Computed values

ordered InSe₀.₇₅S₀.₂₅ in R3m, no. 160 was studied in r2SCAN+rVV10, where its V/N equals 28.6 Å3/atom. Within HSE06, Cu3POSe3 in Cm is found to have a V/N of 19.4 Å3/atom. Within r2SCAN+rVV10, BaSe₂S in P2₁, no. 4 is found to have a V/N of 26.8 Å3/atom. Within PBEsol, InNb₃N₄ in Pm3̄m, no. 221 is found to have a V/N of 11.1 Å3/atom. double perovskite Mn₂FeSbO₆ was studied in r2SCAN+U, where its V/N equals 10.8 Å3/atom. Within PBE0, RhBO3 in R-3c is found to have a V/N of 8.9 Å3/atom. Within PBE0, ScGaO₃ in P3̄c1, no. 165 is found to have a V/N of 10.9 Å3/atom. Within r2SCAN, Sr2Cu2ZrS5 in C2/m is found to have a V/N of 20.7 Å3/atom. Measurements on Ba2V3O9 (P21) find a volume of 14.70 Å³/atom (diffraction). Within r2SCAN+U, Ba2V3O9 in P21 is found to have a V/N of 14.9 Å3/atom. Within r2SCAN, FeSb₂O₆ in P4₂/mnm, no. 136 is found to have a V/N of 11.5 Å3/atom. Within r2SCAN, Gd₃NSe₃ in Pnma, no. 62 is found to have a V/N of 23.9 Å3/atom. Ag₂CdSiS₄ in I4̄2m, no. 121 was studied in HSE06, where its V/N equals 22.5 Å3/atom.